Computed values

Calculations on trigonal BaSr2O3 (barium strontium oxide) (space group P-3m1) (under uniaxial strain of -1% in the [0001] direction) with PBEsol yield a lowest zone-centre optic mode frequency (negative when imaginary) of 67.77 cm⁻¹. With GFN1-xTB (tight binding), we obtain for WMoS4 (space group Pm) (-1% biaxial strain in the (001) plane) a direction-averaged hole mass mh (harmonic mean) of 0.781 m0, an energy difference ΔE with respect to the unstrained lattice of 2.331 meV/atom and a ⟨σ∥⟩ (tension positive) of -2.217 GPa. With PBE+U, we obtain for monoclinic Cr2RhP2O10 (space group P21/c) a lattice parameter a of 6.481 Å, a cell length b of 7.417 Å, a unit-cell edge length c of 7.326 Å and a conventional unit cell angle β of 91.20 °. Calculations on monoclinic ordered Ge0.4Si0.6 (space group C2/m) (ε_biax = -1% in the (001) plane) with PBEsol yield a direction-averaged hole mass mh (harmonic mean) of 0.167 m0, an energy difference ΔE with respect to the unstrained lattice of 2.334 meV/atom and a ⟨σ∥⟩ (tension positive) of -1.763 GPa. Calculations on CuInTe2 (space group R3m) (+0.8% biaxial strain in the (0001) plane) with PET-OMAD-S (machine-learned potential) yield an energy difference ΔE with respect to the unstrained lattice of 1.129 meV/atom and a ⟨σ∥⟩ (tension positive) of 0.751 GPa. Calculations on In2AsSb (space group P3m1) (at 4.5 GPa) with PBEsol yield a lowest zone-centre optic mode frequency (negative when imaginary) of 19.75 cm⁻¹. With r2SCAN, we obtain for Hg2BrI (space group I4mm) (+1% biaxial strain in the (110) plane) a computed minimum direct energy gap of 2.613 eV. With LDA, we obtain for alpha-GaPO4 (space group P3121) (ε_biax = +3.6% in the (0001) plane) an energy difference ΔE with respect to the unstrained lattice of 5.510 meV/atom and a ⟨σ∥⟩ (tension positive) of 2.270 GPa. With PBE, we obtain for half-Heusler LuNiSb (space group F-43m) a computed minimum direct energy gap of 1.229 eV. Calculations on monoclinic Ba3PdCrO6 (barium palladium chromium oxide) (space group C2/c) with r2SCAN yield a largest single-site spin moment (m_max) of 3.590 μ_B. Calculations on orthorhombic W2MoO9 (tungsten molybdenum oxide) (space group Cmmm) (ε_biax = +1% in the (010) plane) with PBE yield an average volume per atom of 16 Å^3/atom. With PET-OMAD-S (machine-learned potential), we obtain for monoclinic YSc6InN8 (yttrium scandium indium nitride) (space group C2/m) ((001)-plane biaxial strain: +3%, cell clamped out of plane) an energy difference ΔE with respect to the unstrained lattice of 28.48 meV/atom and a ⟨σ∥⟩ (tension positive) of 12.04 GPa. With HSE06, we obtain for kotulskite (PdTe) a computed band gap of 0.0 eV. In experiments on PdTe (P63/mmc), the band gap is 0 eV (NiAs type, a metal, no gap). Calculations on tetragonal Ba3HfTi2O9 (barium hafnium titanium oxide) (space group P4mm) (under uniaxial strain of -3% in the [001] direction) with r2SCANh yield a computed minimum direct energy gap of 3.053 eV. Calculations on tetragonal Cd2SiO4 (space group I4/mmm) with PBE (remark: without LO-TO splitting) yield an ω_max(Γ) of 746 cm⁻¹. With PBEsol, we obtain for Tl2SnF6 (space group P-3m1) an average volume per atom of 17 Å^3/atom. With LDA, we obtain for hexagonal Bi (space group P63/mmc) an average volume per atom of 30 Å^3/atom. In experiments on Bi (R-3m), the volume is 35.39 Å³/atom (diffraction). With PET-OMat-S (machine-learned potential), we obtain for tetragonal YSc2AlN4 (yttrium scandium aluminum nitride) (space group I4/mmm) a compression modulus of 185 GPa. With vdW-DF, we obtain for PbCl2-type SnCl2 ((100)-plane biaxial strain: +4.5%, cell clamped out of plane) a computed band gap of 3.0 eV. When unstrained SnCl2 (Pnma) is measured, the band gap is 3.9 eV. Calculations on rhombohedral ZnGeN2 (space group R-3m) with PBE+D3(BJ) yield an average volume per atom of 10 Å^3/atom. As measured, ZnGeN2 (Pna21) has a volume of 11.40 Å³/atom (diffraction). Calculations on rhombohedral Ga2O3 (gallium oxide) (space group R-3) (with the lattice vectors of Al2O3) with HSEsol yield a computed minimum direct energy gap of 5.881 eV. In the lab, unstrained Ga2O3 (β, C2/m) shows a smallest direct gap of 4.9 eV (ARPES). With r2SCAN, we obtain for TiGeO4 (space group R-3m) (on the lattice of SnGeO4) a nearest-neighbor distance averaged over all atoms of 1.796 Å and a ⟨dNN⟩ (Ti site, 4-fold coordination) of 1.853 Å. Calculations on hexagonal La-In compound La2In (space group P63/mmc) with MACE-MPA-0 (machine-learned potential) yield an average volume per atom of 32 Å^3/atom. With LDA, we obtain for a sheet of GaS (gallium sulfide) (+2.4% in-plane biaxial strain) an electron affinity of 3.9 eV.